{"compound": "Pd6NiAg", "space_group": "P4/mmm", "system": "+1% uniaxial strain along [001], other dimensions held", "method": "vdW-DF2", "D(E) averaged from about 0.2 eV below to about 0.2 eV above EF [states/eV per atom]": 1.464, "spin polarisation in the vicinity of the Fermi level [%]": -38.71, "largest atomic spin magnetic moment [Bohr magnetons]": 0.741}
{"compound": "BaAgLiSe2", "space_group": "Cmme", "method": "DFT-HSE06", "calculated band gap [eV]": 2.30}
{"compound": "Zr₅PtFe₄", "space_group": "P4/mmm", "system": "NM calculation", "method": "rMS-RPBEl", "mean atomic volume [Å^3/atom]": 16.3}
{"compound": "Cu2GaFeO4", "space_group": "P-6m2", "system": "+2.25% shear strain between [1-100] and [0001]", "method": "DFT-HSE06", "⟨dNN⟩ [Å]": 1.887, "minimum first-shell distance around Fe [Å]": 2.021, "largest Fe–ligand distance in the first coordination shell [Å]": 2.025}
{"compound": "TiReTe₄", "space_group": "Pmmn", "method": "TM", "calculated band gap [eV]": 0.00}
{"compound": "MnFe₃Si₄", "space_group": "R3", "system": "+1.6% equibiaxial strain in (0001)", "method": "DFT-PBEsol", "out-of-plane strain normal to (0001) [%]": -0.865}
{"compound": "Cs₂NaYbF₆", "space_group": "Fm3̄m", "method": "DFT-r2SCAN", "remark": "doubtful: two programs disagree under PBEsol; 4f levels left out", "calculated band gap [eV]": 8.15}
{"compound": "Mn₅NiCu₄", "space_group": "P3m1", "method": "SevenNet-0 (machine-learned potential)", "remark": "not the ground state", "incompressibility [GPa]": 165}
{"compound": "AlAuB4", "space_group": "P6/mmm", "system": "at 6 GPa", "method": "DFT-r2SCAN", "mean atomic volume [Å^3/atom]": 9.2}
{"compound": "SeBr3", "space_group": "Cm", "system": "at 3 GPa", "method": "HSE06+D3", "calculated band gap [eV]": 2.26}
{"compound": "Nb₃CoNi₂Si₃", "space_group": "P3m1", "system": "lattice parameters set to Hf₃CoNi₂Si₃ values", "method": "LAK", "remark": "doubtful: the average over energy may be far from the value at the Fermi level itself, and can even change the other way", "D(E) averaged from about 0.2 eV below to about 0.2 eV above EF [states/eV per atom]": 0.439}
{"compound": "2H-tungsten diselenide", "space_group": "P6₃/mmc", "system": "under +1.12% shear between [112̄0] and [11̄00]", "measured": "WSe2 (monolayer, P63/mmc): hole mass 0.45 m_e (monolayer, temperature dependence of Shubnikov-de Haas oscillation amplitude)", "method": "DFT (LDA)", "orientationally averaged effective hole mass (harmonic average) [m₀]": 0.885}
{"compound": "Nb2MnAu9", "space_group": "P4/mmm", "method": "OFR2", "largest atomic spin magnetic moment [Bohr magnetons]": 4.239}
{"compound": "Rb₂KCu₃P₂", "space_group": "R3̄m", "method": "DFT-PBEsol", "lowest ω_opt(Γ) (< 0 if imaginary) [cm^-1]": 58.74, "direction-averaged optical dielectric constant": 7.035, "photon energy at which the absorption coefficient reaches 10 μm⁻¹ [eV]": 1.770, "optical reflectivity at a wavelength of 589 nm [%]": 35.17, "refractive index at a wavelength of 589 nm": 3.319, "extinction coefficient κ (λ = 589 nm)": 1.351}
{"compound": "Ge₃S₂Te₄", "space_group": "P3m1", "system": "at p = 3 GPa", "method": "r2SCAN+rVV10", "D(E) averaged from about 0.2 eV below to about 0.2 eV above EF [states/eV per atom]": 0.559}
{"compound": "Au₂ZnO₄", "space_group": "Fd3̄m", "method": "DFT (LDA)", "remark": "doubtful: a missing or small moment may come from starting with too little spin, or none", "D(E) averaged from about 0.4 eV below to about 0.4 eV above EF [states/eV per atom]": 1.067}
{"compound": "magnesium telluride", "space_group": "P4₂/mnm", "system": "uniaxial strain ε = +1% along [100]", "method": "DFT-PBEsol", "photon energy at which the absorption coefficient reaches 10 μm⁻¹ [eV]": 3.309, "optical reflectivity at a wavelength of 589 nm [%]": 21.02, "refractive index at a wavelength of 589 nm": 2.694, "extinction coefficient κ (λ = 589 nm)": 0.000, "refractive index at a wavelength of 193 nm": 1.421, "extinction coefficient κ (λ = 193 nm)": 2.334}
{"compound": "gurimite (barium orthovanadate)", "system": "(0001) plane strained biaxially by +2%, remaining dimensions unchanged", "measured": "unstrained Ba3V2O8 (rhombohedral, R-3m): optical gap 4.0 eV (fundamental absorption boundary, optical absorption)", "method": "DFT-HSE06", "calculated band gap [eV]": 5.41}
{"compound": "KBaHgSb", "space_group": "P4̄3m", "method": "DFT (LDA)", "mean atomic volume [Å^3/atom]": 32.2}
{"compound": "Ta₃NbAl₁₂", "space_group": "Im3̄m", "method": "OFR2", "D(E) averaged from about 0.4 eV below to about 0.4 eV above EF [states/eV per atom]": 0.532}
{"compound": "Zr₃Ir₂Cu", "space_group": "P4/mmm", "method": "DFT-PBEsol", "mean atomic volume [Å^3/atom]": 17.2}
{"compound": "C₄H₁₀Cl₂N₁₀Zn", "space_group": "C2/c", "system": "at p = 4 GPa", "method": "r2SCAN+rVV10", "remark": "doubtful", "orientationally averaged effective hole mass (harmonic average) [m₀]": 4.836}
{"compound": "Fr₂NaLiSe₂", "space_group": "P4̄m2", "method": "DFT-PBEsol", "mass density [g/cm^3]": 5.559, "⟨dNN⟩ [Å]": 3.109, "a-axis lattice constant [Å]": 4.841, "c-axis lattice parameter [Å]": 8.079, "average Se-site bond length (4 nearest neighbors) [Å]": 2.828}
{"compound": "V3Mo2Cr4", "space_group": "P-3m1", "method": "PET-OMat-S (machine-learned potential)", "elastic tensor component C44 [GPa]": 99.54, "Poisson's ratio (Hill)": 0.344, "polycrystalline longitudinal elastic wave velocity vl [km s⁻¹]": 6.481, "polycrystalline transverse sound velocity [km s⁻¹]": 3.158, "Debye temperature ΘD from the average sound velocity [K]": 448.5}
{"compound": "Si₂SbTe₂Se", "space_group": "Pm", "method": "r2SCAN+rVV10", "mass density [g/cm^3]": 5.255, "⟨dNN⟩ [Å]": 2.599, "a-axis lattice constant [Å]": 8.293, "b [Å]": 3.781, "c-axis lattice parameter [Å]": 10.33, "angle between the a and c axes of the conventional cell [degrees]": 92.94}
{"compound": "Ga2Al5P7", "space_group": "R3m", "method": "PET-OMat-S (machine-learned potential)", "lowest ω_opt(Γ) (< 0 if imaginary) [cm^-1]": 50.92}
{"compound": "MgPtNiIn", "space_group": "F4̄3m", "system": "uniaxial strain ε = -1% along [111]", "method": "DFT-PBEsol", "calculated band gap [eV]": 0.00}
{"compound": "C₈H₄N₂", "space_group": "P2₁/c", "method": "evGW@r2SCAN", "calculated lowest direct band-gap energy E_dir [eV]": 6.549}
{"compound": "TiRh₂Al₅", "space_group": "P2/m", "method": "MACE-MPA-0 (machine-learned potential)", "mean atomic volume [Å^3/atom]": 14.7}
{"compound": "BaSrMg₂In₆", "space_group": "C222", "method": "DFT-r2SCAN", "D(E) averaged from about 0.2 eV below to about 0.2 eV above EF [states/eV per atom]": 0.276}
{"compound": "CaCu₄SbAs", "space_group": "Cmmm", "method": "PBEsol+SOC", "D(E) averaged from about 0.4 eV below to about 0.4 eV above EF [states/eV per atom]": 0.256}
{"compound": "Ti₂PtAl₃", "space_group": "Cmmm", "method": "DFT-PBEsol", "E_form [eV/atom]": -0.66}